First-principles data

Ti<sub>3</sub>Zn<sub>2</sub>Ga (space group #123), ε<sub>biax</sub> = +1.5% in the (001) plane
functional: DFT (r2SCAN)
unit-cell edge length a: 2.856 angstrom
unit-cell parameter c: 11.31 angstrom
ρ: 6.192 g/cc
average nearest-neighbor distance: 2.760 angstrom
shortest bond length from Ti to its first coordination sphere: 2.750 angstrom
maximum distance from Ti to its first-shell neighbors: 2.856 angstrom

Hf<sub>4</sub>AsC<sub>2</sub>S (space group #187)
functional: DFT (PBEsol)
enthalpy of formation: -1.24 eV per atom

ordered Hg<sub>0.5</sub>Zn<sub>0.5</sub>S<sub>0.75</sub>Se<sub>0.25</sub> (space group #156)
functional: DFT (r2SCAN)
ρ: 6.270 g/cc
average nearest-neighbor distance: 2.424 angstrom
unit-cell edge length a: 4.006 angstrom
unit-cell parameter c: 13.47 angstrom
avg. NN distance at the Hg site (4 neighbors): 2.579 angstrom

SrAu<sub>2</sub>Sn (space group #166)
functional: SCAN
atomic volume: 25.2 A^3/atom

L21 TiCu<sub>2</sub>Al, ε<sub>biax</sub> = +0.8% in the (001) plane
functional: DFT (LDA)
atomic volume: 12.9 A^3/atom
experiment: unstrained TiCu2Al (Fm-3m): volume = 13.66 Å³/atom (diffraction)

Sn2Si3C4Ge (space group P3m1), -0.5% uniaxial strain along [11-20]
functional: DFT (PBEsol)
atomic volume: 14.4 A^3/atom

ordered CuGa<sub>2</sub>AsSe<sub>1.5</sub>S<sub>0.5</sub> (space group #5)
functional: DFT (PBEsol)
shear modulus (VRH average): 34.56 GPa
modulus of elasticity (Hill average): 89.35 GPa
Γ-point frequency of the computational cell's topmost phonon branch: 317.1 cm⁻¹
mixing enthalpy with respect to I-4m2 CuGa<sub>2</sub>AsSe<sub>2</sub> and I-4m2 CuGa<sub>2</sub>AsS<sub>2</sub>: 0.194 meV/atom
Poisson's ratio (Voigt–Reuss–Hill average): 0.293
longitudinal wave speed c<sub>L</sub> in a polycrystal: 4.696 km s⁻¹

TiAs2S6 (space group R3), -1.5% biaxial strain in the (0001) plane
functional: r²SCAN+D3(BJ)
E<sub>strained</sub> − E<sub>unstrained</sub>: 2.833 meV/atom
mean in-plane normal stress in the tension-positive convention: -1.311 GPa